DFT results

Formula & Space group & Theory & Remark & Result & experimental value \\
\hline
rock-salt strontium monotelluride & - & revTPSS & - & a-axis length 6.692 angstrom & a = 6.65 Å (rock salt) \\
TlBiS$_2$ (thallium bismuth disulfide) & R$\bar{3}$m & AM05 & - & a-axis length 4.098 angstrom; unit-cell edge length c 21.975 angstrom & a = 4.104, c = 21.872 Å (295 K, diffraction) \\
TlHgCl3 & Pnma & HSE06+D3 & D3 may have made this false & a-axis length 9.125 angstrom; lattice constant b 4.304 angstrom; unit-cell edge length c 14.132 angstrom & a = 9.16, b = 4.355, c = 14.04 Å (powder X-ray diffraction, on the paper's own axes) \\
alpha-calcium dihydride & - & AM05 & - & a-axis length 5.830 angstrom; lattice constant b 3.543 angstrom; unit-cell edge length c 6.701 angstrom & a = 5.945, b = 3.592, c = 6.805 Å (powder X-ray diffraction, on the paper's own axes) \\
spinel sodium wolframate & - & vdW-DF2 & - & a-axis length 9.258 angstrom & a = 9.13 Å (298 K, time-of-flight neutron powder diffraction) \\
D024 ZrPd3 & P63/mmc & DFT-LDA & - & a-axis length 5.556 angstrom; unit-cell edge length c 9.128 angstrom & a = 5.612, c = 9.235 Å (DO24) \\
wolframite nickel tungsten oxide & - & DFT (PBEsol) & - & a-axis length 4.524 angstrom; lattice constant b 5.616 angstrom; unit-cell edge length c 4.888 angstrom; unit-cell angle β 89.87 degrees & a = 4.6, b = 5.666, c = 4.912 Å (powder X-ray diffraction, on the paper's own axes) \\
ilmenite nickel titanium trioxide & R$\bar{3}$ & RPBE & - & a-axis length 5.103 angstrom; unit-cell edge length c 14.032 angstrom & a = 5.031, c = 13.788 Å (ilmenite, 298 K) \\
fcc metallic silver & - & revPBE & - & a-axis length 4.192 angstrom & a = 4.09 Å (fcc, 300 K, derived from recommended density) \\
A15 Mo$_3$Ga & Pm$\bar{3}$n & OFR2 & - & a-axis length 4.920 angstrom & a = 4.945 Å (A15) \\
Ba$_3$NiSb$_2$O$_9$ & P6$_3$mc & r2SCAN+D3 & - & a-axis length 5.777 angstrom; unit-cell edge length c 14.297 angstrom & a = 5.837, c = 14.392 Å (diffraction) \\
TiBr4 & Pa-3 & r2SCAN-L & - & a-axis length 11.366 angstrom & a = 11.27 Å (D1_1 (SnI4 type), diffraction) \\
cotunnite (plumbous chloride) & - & HSE06 hybrid DFT & - & a-axis length 7.776 angstrom; lattice constant b 4.538 angstrom; unit-cell edge length c 9.325 angstrom & a = 7.608, b = 4.525, c = 9.03 Å (diffraction, on the paper's own axes) \\
chalcopyrite zinc silicon diphosphide & - & HSE06 hybrid DFT & - & a-axis length 5.403 angstrom; unit-cell edge length c 10.461 angstrom & a = 5.4, c = 10.441 Å (chalcopyrite, 298 K) \\
Ru3Sn7 & Im-3m & DFT-LDA & - & a-axis length 9.271 angstrom & a = 9.353 Å (293 K, diffraction) \\
Sb2O3 & Fd-3m & vdW-DF2 & - & a-axis length 11.690 angstrom & a = 11.06 Å (senarmontite) \\
full-Heusler Ni$_2$TiIn & - & DFT (PBEsol) & - & a-axis length 6.036 angstrom & a = 6.098 Å (X-ray diffraction) \\
vacancy-ordered double perovskite Rb2SnBr6 & Fm-3m & vdW-DF3-opt2 & - & a-axis length 10.585 angstrom & a = 10.678 Å (powder X-ray diffraction) \\
Cr2GaC & P63/mmc & HSE06+D3 & - & a-axis length 2.935 angstrom; unit-cell edge length c 12.536 angstrom & a = 2.88, c = 12.61 Å (MAX phase) \\
NbBr$_5$ (niobium(V) bromide) & P$\bar{1}$ & vdW-DF-cx & - & a-axis length 6.494 angstrom; lattice constant b 7.071 angstrom; unit-cell edge length c 9.600 angstrom; lattice angle α 109.07 degrees; unit-cell angle β 90.87 degrees; interaxial angle gamma 116.11 degrees & - \\
Rb(H$_2$SeO$_3$)(HSeO$_3$) & P2$_1$2$_1$2$_1$ & AM05 & - & a-axis length 6.046 angstrom; lattice constant b 6.464 angstrom; unit-cell edge length c 18.186 angstrom & a = 5.919, b = 6.252, c = 17.951 Å (diffraction, on the paper's own axes) \\
Tm$_2$CdS$_4$ thiospinel & - & DFT (PBEsol) & - & a-axis length 11.015 angstrom & a = 11.085 Å (experimental value from ICSD) \\
siderite (iron(II) carbonate) & - & DFT (PBE) & - & a-axis length 4.717 angstrom; unit-cell edge length c 15.473 angstrom & a = 4.689, c = 15.373 Å (siderite, calcite type) \\
BaGa$_4$Se$_7$ (BGSe) & Pc & B3LYP & - & a-axis length 7.833 angstrom; lattice constant b 6.765 angstrom; unit-cell edge length c 15.317 angstrom; unit-cell angle β 120.65 degrees & a = 7.625, b = 6.511, c = 14.702 Å (X-ray diffraction, on the paper's own axes) \\
Pb$_2$VO$_2$(SeO$_3$)$_2$Cl & P2$_1$ & PBE0 & - & a-axis length 8.504 angstrom; lattice constant b 5.311 angstrom; unit-cell edge length c 10.977 angstrom; unit-cell angle β 112.85 degrees & a = 8.333, b = 5.317, c = 10.71 Å (single crystal, 293 K, single-crystal X-ray diffraction, on the paper's own axes) \\
GdPd3 & Pm-3m & revPBE & - & a-axis length 4.180 angstrom & a = 4.08 Å (diffraction) \\
spinel-type potassium cadmium cyanide & - & PBE+D3 & - & a-axis length 12.880 angstrom & a = 12.8 Å (spinel) \\
wolframite indium orthoniobate & - & rVV10 & - & a-axis length 4.905 angstrom; lattice constant b 5.886 angstrom; unit-cell edge length c 5.226 angstrom; unit-cell angle β 91.01 degrees & a = 4.836, b = 5.771, c = 5.144 Å (powder X-ray diffraction, on the paper's own axes) \\
galaxite (manganese(II) aluminate) & - & optB88-vdW & - & a-axis length 8.241 angstrom & a = 8.271 Å (spinel) \\
BaFeSi$_4$O$_{10}$ & P4/ncc & HSE06+D3 & D3 may have made this false & a-axis length 7.510 angstrom; unit-cell edge length c 16.019 angstrom & a = 7.495, c = 16.05 Å (gillespite, X-ray diffraction) \\
ErPt2 & Fd-3m & revPBE & - & a-axis length 7.696 angstrom & a = 7.575 Å (diffraction) \\
BaV2O6·H2O & P212121 & vdW-DF2 & - & a-axis length 7.528 angstrom; lattice constant b 9.172 angstrom; unit-cell edge length c 10.144 angstrom & - \\